First-principles data

| Crystal | Space group | System | Method | Result | lab value |
|---|---|---|---|---|---|
| chalcopyrite MgSiP2 | I-42d | - | PBEsol | volume per atom 20.7 Å³/atom | volume 20.65 Å³/atom (diffraction) |
| Sn2Ge2SSe3 | No. 160 | +1.5% axial strain in the [11-20] direction | HSE06 | calculated VBM–CBM gap 0.35 eV | - |